How well do first-principles methods describe inverse perovskite Ba3GeO (Pnma)?

Lattice thermal conductivity at 300 K. Calculations give 1.11 W/(m K) with Boltzmann equation in r²SCAN, 1.2 W/(m K) with r²SCAN+rVV10, 1.17 W/(m K) with Boltzmann equation in r²SCAN+rVV10, 1.11 W/(m K) with Boltzmann equation in PET-MAD, on a structure that the potential relaxed and DFT didn't, by the Boltzmann equation in a learned potential and 1.08 W/(m K) with Boltzmann equation in the hybrid HSE06, by the Boltzmann equation in HSE06. Measurements give 0.77 W/(m K) (thermal conductivity, polycrystal, 80.4% dense, 300 K, less the electrons' part, laser flash).

Band gap. Calculations give 0.25 eV with SOGGA, 0.62 eV with HSE06, 0.51 eV with r²SCAN, 1.20 eV with M06, 0.68 eV with GW (G₀W₀@r²SCAN), 0.72 eV with HISS, 0.22 eV with PBEsol, 0.69 eV with G0W0 with spin-orbit coupling, 0.33 eV with PBE, 0.47 eV with SCAN+rVV10, 0.36 eV with sX-LDA, 0.84 eV with r²SCANh, 0.43 eV with evGW0@PBEsol and 0.44 eV with r²SCAN+rVV10. Measurements give 0.58 eV (orthorhombic inverse perovskite, ceramic, 300 K, diffuse reflectance).